Simulation summary

1. Rb2LiPuF6 (space group Fm-3m, No. 225): r²SCAN+U total magnetic moment per atom 0.50 μ_B/atom
2. CeV3(BO3)4 (space group R32): r²SCAN+U total magnetic moment per atom 0.00 μ_B/atom
3. Na3NpO4(OH)2·2H2O (space group P21/c): r²SCAN total magnetic moment per atom 0.00 μ_B/atom
4. NbFeIr2 (space group P4/mmm, No. 123): r²SCAN total magnetic moment per atom 0.00 μ_B/atom
5. Tl3Sc2PaS6 (space group C2/m): r²SCAN+rVV10 total magnetic moment per atom 0.10 μ_B/atom
6. TlSrCeCl6 (space group P-31c, No. 163): r²SCAN+U total magnetic moment per atom 0.11 μ_B/atom
7. Sr2MnPd3Sb4 (space group P-4m2, No. 115): r²SCAN total magnetic moment per atom 0.00 μ_B/atom
8. Cu2O(SeO3) (space group P213): r²SCAN+U total magnetic moment per atom 0.14 μ_B/atom; vs measured: saturation moment per atom 0.1429 μB (single crystal, 2 K, SQUID magnetometry)
9. La7Ru2Sn2 (space group Imm2, No. 44): r²SCAN total magnetic moment per atom 0.10 μ_B/atom
10. Fe2Ti3Sn(PO4)6 (space group P1, No. 1): r²SCAN+U total magnetic moment per atom 0.17 μ_B/atom
11. K2PuF7 (space group C2/c): r²SCAN total magnetic moment per atom 0.30 μ_B/atom
12. BiMnBr5 (space group C2/c, No. 15): r²SCAN+U+rVV10 total magnetic moment per atom 0.00 μ_B/atom